{"formula": "CuAl0.125Ga0.875Se2", "sg": "I-42d", "case": "random alloy", "xc": "HSE06", "calculated band gap [eV]": 1.4}
{"formula": "palladium thiophosphate", "sg": "P-3m1, No. 164", "lab value": "band gap 2.12 eV", "xc": "r2SCAN+rVV10", "calculated band gap [eV]": 1.7}
{"formula": "Si0.778Ge2.222N4", "sg": "P63/m, No. 176", "case": "random-alloy phase", "xc": "HSE06", "calculated band gap [eV]": 4.3}
{"formula": "V0.062Ga0.938N", "sg": "P63mc, No. 186", "case": "random-alloy phase", "xc": "HSE06", "calculated band gap [eV]": 2.2}
{"formula": "PdPoCl2", "sg": "P21/m", "xc": "r2SCAN+rVV10", "calculated band gap [eV]": 1.0}
{"formula": "Bi3SbGeTe7", "sg": "P-3m1", "case": "random alloy", "xc": "HSE06", "calculated band gap [eV]": 0.9}
{"formula": "Nb1.25Ta0.75O5", "sg": "C2/c, No. 15", "case": "random-alloy phase", "xc": "HSE06", "calculated band gap [eV]": 4.2}
{"formula": "Ti4GeC3", "sg": "P63/mmc, No. 194", "xc": "r2SCAN", "calculated band gap [eV]": 0.0}
{"formula": "Sn0.619Hf0.381O2", "sg": "P42/mnm", "case": "random alloy", "xc": "HSE06", "calculated band gap [eV]": 3.9}
{"formula": "Cu2Cd0.75Mn0.25SiS4", "sg": "Pmn21, No. 31", "case": "random-alloy phase", "xc": "HSE06", "calculated band gap [eV]": 2.5}
{"formula": "ZnSi0.75Ge0.25P2", "sg": "I-42d, No. 122", "case": "random-alloy phase", "xc": "HSE06", "calculated band gap [eV]": 2.0}
{"formula": "Pd0.75Mg0.25F2", "sg": "P42/mnm, No. 136", "case": "random-alloy phase", "xc": "HSE06", "calculated band gap [eV]": 3.4}
{"formula": "GaAs0.622Sb0.378", "sg": "F-43m, No. 216", "case": "random-alloy phase", "xc": "HSE06", "calculated band gap [eV]": 1.0}
{"formula": "CuIn0.75Al0.25Se2", "sg": "I-42d, No. 122", "case": "random-alloy phase", "lab value": "CuAl0.25In0.75Se2 (alloy, I-42d): band gap 1.2 eV (film, optical transmission)", "xc": "HSE06", "calculated band gap [eV]": 1.1}
{"formula": "EuCr2As2", "sg": "I4/mmm", "xc": "r2SCAN", "calculated band gap [eV]": 0.0}
{"formula": "Cu2HgSiSe2.5S1.5", "sg": "Pmn21, No. 31", "case": "random-alloy phase", "xc": "HSE06", "calculated band gap [eV]": 1.3}
{"formula": "Bi0.875Sc0.125VO4", "sg": "I41/amd, No. 141", "case": "random-alloy phase", "xc": "HSE06", "calculated band gap [eV]": 3.9}
{"formula": "Sn0.25Ni0.75O", "sg": "P1, No. 1", "case": "random-alloy phase", "xc": "HSE06", "remark": "The cell didn't keep the structure that is given, since its atoms moved up to 2.6 Å from their sites and it was strained by 18%, so its values are those of a distorted form", "calculated band gap [eV]": 1.3}
{"formula": "Sc2Te1.875S1.125", "sg": "Fddd, No. 70", "case": "random-alloy phase", "xc": "HSE06", "calculated band gap [eV]": 0.8}
{"formula": "CuGa0.375Al0.625Te2", "sg": "I-42d, No. 122", "case": "random-alloy phase", "xc": "HSE06", "calculated band gap [eV]": 1.8}
{"formula": "Bi0.367In0.633N", "sg": "P63mc, No. 186", "case": "random-alloy phase", "xc": "HSE06", "remark": "The cell didn't keep the structure that is given, since its atoms moved up to 1.6 Å from their sites, so its values are those of a distorted form", "calculated band gap [eV]": 1.5}
{"formula": "Cu2.25Ag0.75PSe4", "sg": "Pmn21", "case": "random alloy", "xc": "HSE06", "calculated band gap [eV]": 1.1}
{"formula": "Lu0.5La1.5O3", "sg": "Ia-3, No. 206", "case": "random-alloy phase", "xc": "HSE06", "calculated band gap [eV]": 4.8}
{"formula": "Sr0.5Ba1.5SiO4", "sg": "Pnma, No. 62", "case": "random-alloy phase", "xc": "HSE06", "calculated band gap [eV]": 6.3}
{"formula": "Sc0.625Gd0.375AlO3", "sg": "Pnma, No. 62", "case": "random-alloy phase", "xc": "HSE06", "calculated band gap [eV]": 6.5}
{"formula": "Bi0.2La1.8Sn2O7", "sg": "Fd-3m, No. 227", "case": "random-alloy phase", "xc": "HSE06", "remark": "The cell didn't keep the structure that is given, since the atoms of one kind of site moved 0.08 Å together, so its values are those of a distorted form", "calculated band gap [eV]": 4.3}
{"formula": "BaSn0.25Mo0.75O3", "sg": "P4/mmm, No. 123", "case": "random-alloy phase", "xc": "HSE06", "calculated band gap [eV]": 1.2}
{"formula": "Ca0.743Ba0.257F2", "sg": "Fm-3m, No. 225", "case": "random-alloy phase", "xc": "HSE06", "calculated band gap [eV]": 8.8}
{"formula": "Zr0.875Ru0.125O2", "sg": "P21/c", "case": "random alloy", "xc": "HSE06", "calculated band gap [eV]": 2.2}
{"formula": "Ba4RhAu", "sg": "C2/c, No. 15", "xc": "r2SCAN+rVV10", "calculated band gap [eV]": 0.0}
{"formula": "Ca4Bi1.467Sb0.533O", "sg": "I4/mmm", "case": "random alloy", "xc": "HSE06", "calculated band gap [eV]": 1.4}
{"formula": "Ba2Sn0.5Zr0.5O4", "sg": "I4/mmm, No. 139", "case": "random-alloy phase", "xc": "HSE06", "calculated band gap [eV]": 5.0}